Calculated properties

With DFT (PBEsol), we obtain for Al16 Cu12 Li1 (I-43m) a minimum plasma energy ħω_p over all directions of 5.03 eV, a highest Drude plasma frequency along any direction of 5.03 eV, a plasma frequency along the a axis of 5.03 eV, an ω$_{p}$,b of 5.03 eV, an ω$_{p}$,c of 5.03 eV and an rms Fermi velocity of 6.72 10⁵ m/s.

Calculations on Li2Fe4B5 (Fmmm) with DFT (PBEsol) yield a B$_{0}$ of 187 GPa.

Calculations on Ca1 F24 Ni8 (R32) with DFT (r2SCAN) yield a modulus of elasticity in shear of 39 GPa and an E-modulus of 96 GPa.

With r2SCAN+rVV10, we obtain for Bi1 Sn1 Te2 (R-3m) a net magnetic moment μ of 0.00 μB/atom.

Calculations on the (110) N4 W2 Zr1 surface (Pnnm) with DFT (r2SCAN) yield an E$_{surf}$ of 2.42 J/m².

With DFT (r2SCAN), we obtain for HgIn2Se4 (I-42m) a ΔH$_{f}$ of -0.60 eV/atom.

Calculations on As2 P4 Si4 W1 (P-6m2) with rev-vdW-DF2 yield a ΔH$_{f}$ of -0.16 eV/atom.

With DFT (r2SCAN), we obtain for Ni2GaO4 (Fd-3m) a ΔH$_{f}$ of -1.48 eV/atom.

Calculations on Mo1 Tc1 W2 (Fm-3m) with DFT (r2SCAN) yield an average volume per atom of 15.4 Å³/atom.

With G₀W₀@r2SCAN, we obtain for Ba1 O3 Sb1 (Fm-3m) (gap: G0W0) a computed minimum direct G0W0 band gap without excitonic effects of 3.01 eV.

With hybrid DFT (HSE06), we obtain for Ge1 Se1 (P6$_{3}$mc) a computed E$_{g}$ of 2.46 eV. Measurements on Ge1 Se1 (Pnma) find a band gap of 1.08 eV (powder, optical reflectance).

With DFT (r2SCAN), we obtain for Hf1 Ir1 (P2$_{1}$/m) (no spin) a density ρ of 17.45 g/cm^3, an atomization energy per atom of 7.75 eV/atom and a density of states at the Fermi level of 0.418 per eV per atom.

With DFT (r2SCAN), we obtain for Y4GaSe3 (Cmcm) a modulus of elasticity in shear of 41 GPa and an E-modulus of 104 GPa.

With r2SCAN with spin-orbit coupling, we obtain for Bi1 Ga2 Sb2 (Cmc2$_{1}$) a k-space separation of the Weyl nodes closest to the Fermi level (r2SCAN) of 0.00 Å⁻¹.

Calculations on B2 O6 Sc1 Y1 (R-3) with DFT (r2SCAN) yield a net magnetic moment μ of 0.00 μB/atom.

Calculations on Ge3 Hf4 O16 Rb4 (P-4) with r2SCANh yield a static k value of 7.5.